Calculated properties

1. SnGe (space group Pmma): PBEsol (remark: doubtful) density of states within about 0.2 eV of the Fermi energy 0.098 states/eV per atom
2. LiMgPt$_4$ (space group P-6), biaxially strained by +2.4% in the (0001) plane: PBEsol density of states within about 0.2 eV of the Fermi energy 0.516 states/eV per atom, strain energy 17.80 meV per atom, direction-averaged in-plane stress σ$_{ip}$ (positive for tension) 7.637 GPa
3. Zr$_5$Al$_2$C$_3$ (space group R-3m), uniaxial strain ∥ [0001]: -0.8%: PBE density of states within about 0.2 eV of the Fermi energy 0.277 states/eV per atom
4. PbSi$_3$C$_2$Ge$_2$ (space group P3m1): GFN1-xTB (tight binding) density of states within about 0.2 eV of the Fermi energy 0.230 states/eV per atom
5. ScNbZr$_2$H$_6$ (space group Amm2), at 1.5 gigapascals: LDA density of states within about 0.2 eV of the Fermi energy 0.569 states/eV per atom
6. Sb$_4$Bi$_3$I$_3$ (space group C2/m): PBE density of states within about 0.2 eV of the Fermi energy 0.618 states/eV per atom
7. CaCu5 (space group P6/mmm): PBE+D3(BJ) density of states within about 0.2 eV of the Fermi energy 0.421 states/eV per atom
8. Fe3Co2Pd2 (space group R3m), -3.6% uniaxial strain along [0001], other dimensions held: LDA density of states within about 0.2 eV of the Fermi energy 1.589 states/eV per atom, spin polarization near E$_F$ 6.65 %, maximum local spin moment 2.294 μB, strain energy 18.13 meV per atom, σ (uniaxial, tension positive) -13.94 GPa
9. TiV (space group I4$_1$/amd): PBEsol density of states within about 0.2 eV of the Fermi energy 1.956 states/eV per atom
10. ZrPdSe$_4$ (space group P2/m), keeping the ZrPdTe$_4$ lattice: PBEsol (remark: doubtful) density of states within about 0.2 eV of the Fermi energy 0.327 states/eV per atom
11. KLaCr$_2$O$_6$ (space group P4/mmm), at 8 gigapascals: PBEsol density of states within about 0.2 eV of the Fermi energy 0.517 states/eV per atom, spin polarization near E$_F$ 95.68 %, maximum local spin moment 1.875 μB
12. SrGeTeSe6 (space group P312): r2SCAN+D3(BJ) (remark: doubtful) density of states within about 0.2 eV of the Fermi energy 0.232 states/eV per atom
13. CoRhAl$_2$ (space group P4/mmm): PBEsol density of states within about 0.2 eV of the Fermi energy 0.352 states/eV per atom, mean carrier speed at the Fermi energy 3.842 10⁵ m/s, ħω_p (directional average) 4.241 eV, bare in-plane plasma frequency ω$_p$,ab 4.230 eV, c-axis Drude plasma frequency 4.263 eV, bulk resistivity × MFP, directional mean 17.28 10⁻¹⁶ Ω m²
14. IrNi$_2$Si$_6$ (space group I4/mmm), at 4.5 gigapascals: PBEsol density of states within about 0.2 eV of the Fermi energy 0.176 states/eV per atom
15. Mn (space group Im-3m): BLYP (remark: not the ground state) density of states within about 0.2 eV of the Fermi energy 2.116 states/eV per atom, mean carrier speed at the Fermi energy 2.488 10⁵ m/s, spin polarization near E$_F$ 60.68 %, maximum local spin moment 0.926 μB; vs measured: Mn (α, I-43m): ordered moment 0.5 μB (for Mn, neutron diffraction)
16. BAlSb$_2$ (space group R3m): PBE density of states within about 0.2 eV of the Fermi energy 0.046 states/eV per atom
17. ZrGeSb (space group P4/nmm), +3% shear, axes [100] and [001]: PBE density of states within about 0.2 eV of the Fermi energy 0.367 states/eV per atom, strain energy 4.285 meV per atom, tangential stress 2.139 GPa
18. L10 PtFe (space group P4/mmm): TPSS density of states within about 0.2 eV of the Fermi energy 0.615 states/eV per atom, mean carrier speed at the Fermi energy 5.430 10⁵ m/s, spin polarization near E$_F$ -37.94 %, maximum local spin moment 2.901 μB; vs measured: ordered moment 2.8 μB (for Fe, by neutron diffraction, on a bulk sample)
19. Fe2Pb (space group P63/mmc), on the lattice of Fe2Ge: PBEsol density of states within about 0.2 eV of the Fermi energy 0.997 states/eV per atom, spin polarization near E$_F$ -46.77 %, maximum local spin moment 2.111 μB
20. Ba3Al2Si2 (space group Immm), -0.5% biaxial strain in the (001) plane: PBEsol density of states within about 0.2 eV of the Fermi energy 0.533 states/eV per atom, strain energy 0.436 meV per atom, direction-averaged in-plane stress σ$_{ip}$ (positive for tension) -0.385 GPa
21. TiB (space group Pnma): LDA density of states within about 0.2 eV of the Fermi energy 0.512 states/eV per atom
22. IrCo$_5$ (space group C2/m), uniaxial strain ∥ [100]: +1%: LDA (VWN) density of states within about 0.2 eV of the Fermi energy 1.468 states/eV per atom, spin polarization near E$_F$ -26.23 %, maximum local spin moment 1.727 μB
23. WSiC$_2$ (space group Pmn2$_1$): PBEsol density of states within about 0.2 eV of the Fermi energy 0.468 states/eV per atom
24. In$_3$SbTe$_6$ (space group R3m): PBE+D3(BJ) density of states within about 0.2 eV of the Fermi energy 0.281 states/eV per atom